DFT results

At the MS2 level, Zn3InGaSe6 (R3, no. 146) shows a calculated smallest direct gap of 1.442 eV. At the r2SCAN+rVV10 level, ScGe2SbTe5 (P3m1, no. 156) (at p = 1 GPa) shows a calculated smallest direct gap of 0.336 eV. According to r2SCAN+rVV10, zinc diphosphide (R3m, no. 160) (in the HgP2 lattice) has a calculated smallest direct gap of 0.753 eV. Measurements on unstrained ZnP2 (P41212) find a smallest direct gap of 2.46 eV (optical spectra). According to DD-RSH-CAM, CuBS2 (P2_1, no. 4) has a calculated smallest direct gap of 2.571 eV. Experimentally, CuBS2 (I-42d) has a band gap of 3.61 eV (powder, UV-Vis diffuse reflectance). According to HSE06, MgSc2ZrO6 (R3, no. 146) has a calculated smallest direct gap of 6.226 eV. According to HSE12, Hg3BeTe4 (R3m, no. 160) has a calculated smallest direct gap of 0.780 eV. According to HSE06, RbMg4Bi3 (P4/mmm, no. 123) has a calculated smallest direct gap of 1.090 eV. At the HSE06 level, NaP3O8 (C2/m, no. 12) shows a calculated smallest direct gap of 6.985 eV. At the HSE06 level, CdSnZn2O4 (P2/m) (on the lattice of MgSnZn2O4) shows a calculated smallest direct gap of 2.048 eV. According to HSE06+D3, C16H10ZnN4O2 (P-1, no. 2) (at p = 6 GPa) has a calculated smallest direct gap of 3.117 eV. According to r²SCAN, molybdenum trisulfide (Pnma, no. 62) (+1.2% (001) biaxial strain) has a calculated smallest direct gap of 1.372 eV. According to HSE06@PBE, H6InGaN2F6 (Cm) (+1% biaxial strain in the (001) plane) has a calculated smallest direct gap of 6.766 eV. At the HSE06 level, Na2Ge4O9 (Pca2_1, no. 29) shows a calculated smallest direct gap of 4.478 eV. According to HSE06+D3, OCl2 (I4_1/amd, no. 141) (at p = 1 GPa) has a calculated smallest direct gap of 3.115 eV. At the PBE0 level, PbHg3Te4 (I-42m, no. 121) shows a calculated smallest direct gap of 2.011 eV. At the PBE0@PBE level, AlB5N6 (P3m1) (-2.4% biaxial strain in the (10-10) plane) shows a calculated smallest direct gap of 7.062 eV.